| crystal | space group | case | experimental value | theory | remark | result |
|---|---|---|---|---|---|---|
| Sc4Ta2C5 | P2/m, monoclinic | - | - | r2SCAN | the magnetic order is undecided | net moment 0.04 μB/atom |
| Ba2SrCaZr2Nb2O12 | R-3, rhombohedral | - | - | r2SCAN | - | net moment 0.00 μB/atom |
| Ta2Pt3Se4S4 | Pbam, orthorhombic | - | - | r2SCAN+rVV10 | - | volume 20.8 Å³/atom |
| HgBeF4 | Ama2 | - | - | r2SCAN | - | net moment 0.00 μB/atom |
| NaNbSe2 | P6_3/mmc, hexagonal | - | - | r2SCAN+rVV10 | - | energy of formation -1.20 eV/atom |
| CaMg4Se5 | I4/m | - | - | r2SCAN+rVV10 | - | density 4.12 g/cm³; energy above competing phases 23 meV/atom; cohesive energy 3.92 eV/atom |
| Pt6TiV3Te3Se9S8 | P3, trigonal | - | - | r2SCAN | - | density 6.56 g/cm³; energy above competing phases 33 meV/atom; cohesive energy 4.22 eV/atom; states at Fermi level 0.19 per eV per atom |
| Sr3VO4(AsO4) | R3, rhombohedral | - | - | r2SCAN | without LO-TO splitting | top optical phonon 899 cm-1 |
| Pb2Si23O47(O2) | P1, triclinic | - | - | r2SCAN | - | net moment 0.00 μB/atom |
| BaCu5Si3(131) | Cmcm, orthorhombic | - | - | r2SCAN | - | work function 3.80 eV |
| LaPb7 | Fm-3m | - | - | r2SCAN | - | net moment 0.00 μB/atom |
| Zn9B2N8(110) | P2_13, cubic | - | - | r2SCAN | - | surface energy 0.85 J/m2 |
| Ag2CuTaTe4 | P-42m, tetragonal | neutral V_Cu center | - | r2SCAN | - | change of the net moment by a vacancy 0.00 μB |
| ScInTeO6 | P321, trigonal | - | - | r2SCAN | - | bulk modulus 166 GPa |
| Tl2Zr8Te9 | R3m, rhombohedral | - | - | r2SCAN+rVV10 | - | net moment 0.00 μB/atom |
| AgInTe2 | Pna2_1, orthorhombic | - | AgInTe2 (I-42d): band gap 0.96 eV | r2SCAN+rVV10 | - | theoretical band gap 0.63 eV |
| Ba2Ac3AsS4 | I4/mmm, tetragonal | - | - | r2SCAN | - | bulk modulus 60 GPa |
| NaScHf2S6 | P-31m | - | - | r2SCAN | - | volume 24.2 Å³/atom |
| Lu2CuO4 | I4/mmm, tetragonal | - | - | r2SCAN+U | - | volume 11.7 Å³/atom |
| W2ReSi6 | Fmmm, orthorhombic | - | - | r2SCAN | - | net moment 0.00 μB/atom |
| HgCd4Te5 | R3m, rhombohedral | - | - | r2SCAN+rVV10 | - | net moment 0.00 μB/atom |
| Ta2PdTe4 | P-3m1 | - | - | r2SCAN+rVV10 | - | energy of formation -0.29 eV/atom |
| MnNi12Ga2Sb(211) | I4/mmm, tetragonal | - | - | r2SCAN | - | surface energy 2.01 J/m2 |
| Fe3PdB2 | P-1 | (001) surface | - | r2SCAN | - | adsorption energy of O by r2SCAN -0.37 eV |